PBE+SOC gives rhombohedral CdSnSbBi in R3m (+0.75% biaxial strain in the (0001) plane) an electronic density of states near the Fermi level (within about 0.2 eV) of 0.146 states/eV per atom.

DFT (r2SCAN) gives rhombohedral In$_2$AlGaSe$_6$ in R3 (remark: doubtful) an electronic density of states near the Fermi level (within about 0.2 eV) of 0.011 states/eV per atom.

PW91 predicts that rocksalt tungsten mononitride has an electronic density of states near the Fermi level (within about 0.2 eV) of 0.674 states/eV per atom and an energy relative to wurtzite of 412.8 meV atom⁻¹.

DFT (PBE) predicts that orthorhombic RuPb$_2$ in Pnnm (on the lattice of RuSb2) has an electronic density of states near the Fermi level (within about 0.2 eV) of 0.504 states/eV per atom.

WC predicts that Ag2Ga in P-62m (+0.5% biaxial strain in the (0001) plane) (remark: doubtful) has an electronic density of states near the Fermi level (within about 0.2 eV) of 0.295 states/eV per atom.

DFT-LDA gives tetragonal TiNiSi$_4$ in P4/mmm an electronic density of states near the Fermi level (within about 0.2 eV) of 0.349 states/eV per atom.

DFT (PBE) gives AuAlO2 in P3m1 (remark: doubtful) an electronic density of states near the Fermi level (within about 0.2 eV) of 0.425 states/eV per atom.

DFT (PBEsol) predicts that Ti2TaCu3 in P3m1 (at 15 GPa) has an electronic density of states near the Fermi level (within about 0.2 eV) of 0.932 states/eV per atom.

DFT (PBE) predicts that tetragonal BaCaV$_2$O$_6$ in P4/mmm (spins ferromagnetic) has an electronic density of states near the Fermi level (within about 0.2 eV) of 0.343 states/eV per atom and a spin polarisation near the Fermi level of 10.65 %.

DFT (r2SCAN) gives trigonal NbAlN$_2$ in P$\bar{3}$m1 (+1.2% biaxial strain in the (0001) plane) an electronic density of states near the Fermi level (within about 0.2 eV) of 0.258 states/eV per atom, a strain energy of 5.614 meV atom⁻¹ and a mean in-plane normal stress in the tension-positive convention of 7.521 GPa.

DFT (PBEsol) predicts that orthorhombic Ni$_2$GaBi in Pmn2$_1$ (+1.5% uniaxial strain along [001]) has an electronic density of states near the Fermi level (within about 0.2 eV) of 0.616 states/eV per atom.

WC gives trigonal Au$_3$Pd$_2$Cu$_2$Al$_2$ in P3m1 an electronic density of states near the Fermi level (within about 0.2 eV) of 0.344 states/eV per atom.

LAK predicts that tetragonal Fe$_4$Co$_3$Mn in P4/mmm has an electronic density of states near the Fermi level (within about 0.2 eV) of 0.322 states/eV per atom, a spin polarisation near the Fermi level of -16.84 % and a largest local magnetic moment (spin contribution) of 3.027 Bohr magnetons.

revPBE predicts that PdCo5 in P-6m2 has an electronic density of states near the Fermi level (within about 0.2 eV) of 0.944 states/eV per atom, a spin polarisation near the Fermi level of -66.78 % and a largest local magnetic moment (spin contribution) of 1.769 Bohr magnetons.

DFT (PBE) predicts that trigonal WCo$_2$ in P$\bar{3}$m1 has an electronic density of states near the Fermi level (within about 0.2 eV) of 1.318 states/eV per atom, a ⟨v$_F$⟩ of 2.831 10⁵ m/s, a spin polarisation near the Fermi level of -42.21 % and a largest local magnetic moment (spin contribution) of 1.294 Bohr magnetons.

As measured, FeB (Pnma) has an ordered moment of 1.1 μB (for Fe, 4 K, magnetisation). DFT (r2SCAN) predicts that B27 iron monoboride (spins alternating (010) planes) has an electronic density of states near the Fermi level (within about 0.2 eV) of 0.408 states/eV per atom and a largest local magnetic moment (spin contribution) of 1.727 Bohr magnetons.

DFT-LDA gives orthorhombic HfTiB$_2$ in Pmc2$_1$ an electronic density of states near the Fermi level (within about 0.2 eV) of 0.515 states/eV per atom.

rev-vdW-DF2 gives PbGe2C in P3m1 (at 1.5 GPa) an electronic density of states near the Fermi level (within about 0.2 eV) of 0.494 states/eV per atom.

DFT (PBEsol) predicts that hexagonal Ru$_9$Rh in P$\bar{6}$m2 (-3% biaxial strain in the (0001) plane, other dimensions held) has an electronic density of states near the Fermi level (within about 0.2 eV) of 0.753 states/eV per atom, a strain energy of 69.46 meV atom⁻¹ and a mean in-plane normal stress in the tension-positive convention of -29.95 GPa.

DFT-LDA gives orthorhombic Mo$_2$PtAg in Pmm2 (-1.2% uniaxial strain along [010]) an electronic density of states near the Fermi level (within about 0.2 eV) of 0.565 states/eV per atom, a strain energy of 2.925 meV atom⁻¹ and a σ (uniaxial, tension positive) of -5.143 GPa.

r2SCAN+rVV10 gives Ga4N3Sb in P3m1 an electronic density of states near the Fermi level (within about 0.2 eV) of 0.122 states/eV per atom.

BLYP gives tetragonal BaAl$_2$SnO$_6$ in P4/mmm an electronic density of states near the Fermi level (within about 0.2 eV) of 0.233 states/eV per atom.

WC predicts that GaAlBi2 in P3m1 (+2% biaxial strain in the (0001) plane) (remark: doubtful) has an electronic density of states near the Fermi level (within about 0.2 eV) of 0.053 states/eV per atom.

optB88-vdW gives BiPO2Se2 in Cmmm an electronic density of states near the Fermi level (within about 0.2 eV) of 0.326 states/eV per atom.

DFT (r2SCAN) predicts that cubic Pd$_3$Au in Pm$\bar{3}$m (on the lattice of Cu3Au) (remark: doubtful) has an electronic density of states near the Fermi level (within about 0.2 eV) of 0.957 states/eV per atom.

DFT (r2SCAN) gives orthorhombic vanadium disulfide in Imma an electronic density of states near the Fermi level (within about 0.2 eV) of 0.269 states/eV per atom, a spin polarisation near the Fermi level of 100 % and a largest local magnetic moment (spin contribution) of 1.095 Bohr magnetons.

DFT (PBEsol) gives orthorhombic TiMoSi$_4$ in Amm2 an electronic density of states near the Fermi level (within about 0.2 eV) of 0.625 states/eV per atom.

Experimentally, unstrained Co (P63/mmc) has an ordered moment of 1.71 μB (powder, for Co). DFT (PBE) predicts that hcp Co in P63/mmc (-2% biaxial strain in the (0001) plane) has an electronic density of states near the Fermi level (within about 0.2 eV) of 0.857 states/eV per atom, a spin polarisation near the Fermi level of -62.80 % and a largest local magnetic moment (spin contribution) of 1.621 Bohr magnetons.

DFT (r2SCAN) gives hexagonal CaIn$_2$ in P6$_3$/mmc an electronic density of states near the Fermi level (within about 0.2 eV) of 0.124 states/eV per atom.

PBE+D3(BJ) gives rhombohedral magnesium silicon arsenide in R$\bar{3}$m an electronic density of states near the Fermi level (within about 0.2 eV) of 0.436 states/eV per atom and a ⟨v$_F$⟩ of 6.267 10⁵ m/s.

DFT (PBEsol) gives orthorhombic Co$_2$Ni$_2$As$_3$P in Pmm2 an electronic density of states near the Fermi level (within about 0.2 eV) of 0.616 states/eV per atom.

LDA (VWN) gives orthorhombic Cd$_3$CTe in Pmmm (at 4 GPa) an electronic density of states near the Fermi level (within about 0.2 eV) of 0.240 states/eV per atom.